DFT-r2SCAN predicts that Ti2Sn (P63/mmc) (-3% biaxial strain in the (0001) plane) has a calculated band gap of 0.00 eV.
DFT-HSE06 gives Pt4SiP (R-3m) a calculated band gap of 0.00 eV.
optB88-vdW predicts that ScHfSnN (P6_3mc) has a calculated band gap of 0.00 eV.
As measured, YVO4 (I41/amd) has a band gap of 3.5 eV (host of activated phosphor). LC-ωPBE gives YVO4 (I4_1/amd) a calculated band gap of 9.88 eV.
DFT (LDA) predicts that V2MoCr (F-43m) (+1.5% biaxial strain in the (001) plane) has a calculated band gap of 0.00 eV.
LDA (VWN) predicts that Mg2Zn2S3Te (R3m) (remark: doubtful: the gap is so narrow that the bands may be crossed or inverted) has a calculated band gap of 0.14 eV.
DFT (LDA) predicts that ZnAl2Te4 (I-4) has a calculated band gap of 1.46 eV.
DFT (LDA) gives ScGaAlN3 (P3m1) (+0.5% uniaxial strain parallel to [1-100]) a calculated band gap of 1.20 eV.
Experiment gives BaS3 (P-421m) a band gap of 2.51 eV (nanostructure, diffuse reflectance). revPBE0 gives BaS3 (P-42_1m) ((001) plane strained biaxially by +1.5%) a calculated band gap of 3.24 eV.
GW (G0W0@r2SCAN) gives Al4NP2As (P-4m2) (at the lattice parameters of Ga4NP2As) a calculated band gap of 1.83 eV.
QSGW predicts that ZnHgGe2O6 (R3) has a calculated band gap of 3.41 eV.
evGW0@PBEsol gives CsZnBiF6 (P312) ((10-10) plane strained biaxially by -1.5%) a calculated band gap of 7.76 eV.
DFT-PBEsol gives Zr2CB (Pmma) a calculated band gap of 0.00 eV.
HSE06+D3(BJ) gives Hf2ZrS2Se2Te2 (C2/m) a calculated band gap of 0.00 eV.
GW (G0W0@HSE06) gives Sn4AsBr5 (C2/m) a calculated band gap of 1.19 eV.
r2SCAN+D3(BJ) gives Mg6HfO8 (Fm-3m) a calculated band gap of 5.29 eV.
DFT-HSE06 predicts that AuSbSn (P4/nmm) has a calculated band gap of 0.00 eV.
DFT-HSE06 gives CuAg2SnSe4 (I-4) a calculated band gap of 0.00 eV.
DFT-HSE06 gives Ca4SSe3 (Pmmm) a calculated band gap of 3.04 eV.
r2SCAN50 gives PbGe2Si5 (I-42m) a calculated band gap of 2.56 eV.
DFT-PBEsol gives BaWSe4 (I4_1/amd) (+2% equibiaxial strain in (001), other strain components zero) a calculated band gap of 1.00 eV.
DFT-PBEsol predicts that TaTiCN (P-6m2) has a calculated band gap of 0.00 eV.
DFT (LDA) gives CsBe4P3 (P4/mmm) (-1% uniaxial strain parallel to [100]) a calculated band gap of 0.65 eV.
B3PW91 predicts that MgZn2Hg3S5Se (Cm) has a calculated band gap of 1.67 eV.
DFT-r2SCAN predicts that AlBNP (P3m1) (-3% uniaxial strain parallel to [1-100]) has a calculated band gap of 1.23 eV.
GAM gives CuC4N3 (Ima2) (at the lattice parameters of AgC4N3) a calculated band gap of 3.03 eV.
DFT-HSE06 predicts that Ti2RuPdGa2 (P-6m2) (at 12 GPa) has a calculated band gap of 0.00 eV.
HISS gives KInC2O6 (R-3) ((0001) plane strained biaxially by -0.8%) a calculated band gap of 6.63 eV.
ωB97X gives Na2SiTeO6 (R3) a calculated band gap of 10.33 eV.
r2SCAN+D3(BJ) gives SiSeS (P2/m) a calculated band gap of 0.86 eV.
vdW-DF2 predicts that HfPt5Al4 (P4/mmm) has a calculated band gap of 0.00 eV.
r2SCAN+rVV10 gives PtSBr2 (P2_1/m) ((100) plane strained biaxially by -1%) a calculated band gap of 1.48 eV.